Q: What does r2SCAN give for ordered ZnSe0.5Te0.25S0.25(100) surface (space group I-42m) (8.5 Å film)?
A: The calculated band gap E_g is 0.87 eV.

Q: What does PBEsol give for CoIr2(001) surface (space group C2/c) (6.5 Å film)?
A: The calculated band gap E_g is 0.00 eV.

Task: estimate the PBE result for Co3Ag3Sn2 (space group Pmm2).
Answer: calculated band gap E_g 0.00 eV

Q: What does LAK give for a sheet of WSSe (space group Cm) (1 layer)?
A: The calculated band gap E_g is 2.00 eV.
As measured, WSSe (P3m1) has an optical gap of 1.89 eV (film, 1 layer, 4 K, reflectance contrast and photoluminescence).

Task: estimate the PBEsol+D3 result for a (10-10) film of AlAs (about 14 Å thick, with P for the outermost As).
Answer: calculated band gap E_g 1.51 eV

Task: estimate the optB88-vdW result for TiS(11-20) surface (space group P-6m2) (6.5 Å film) (remark: doubtful: the gap is so narrow that the bands may be crossed or inverted).
Answer: calculated band gap E_g 0.04 eV

Task: estimate the PBEsol result for wurtzite MgO(11-20) surface (9.9 Å film).
Answer: calculated band gap E_g 3.12 eV
Measurements on bulk MgO (magnesia, Fm-3m) find a band gap of 7.8 eV.

Task: estimate the HSEsol result for GaAlNP(11-20) surface (space group P3m1) (3.5 Å film).
Answer: calculated band gap E_g 3.31 eV

Task: estimate the HSE06@PBE result for a sheet of rhombohedral Bi2Se3 (space group R-3m) (3 layers).
Answer: calculated band gap E_g 0.71 eV
When Bi2Se3 (tetradymite-type layered, R-3m) is measured, the optical gap is 0.63 eV (few layers, film, 3 layers, optical absorption).

Q: What does LDA give for Ir2Co3(001) surface (space group Immm) (6.5 Å film)?
A: The calculated band gap E_g is 0.00 eV.

Task: estimate the LDA result for Ru3Rh(001) surface (space group Cmcm) (4.3 Å film).
Answer: calculated band gap E_g 0.00 eV

Task: estimate the PBEsol result for ordered ZnS0.25Se0.75(11-20) surface (space group R3m) (9.8 Å film).
Answer: calculated band gap E_g 1.92 eV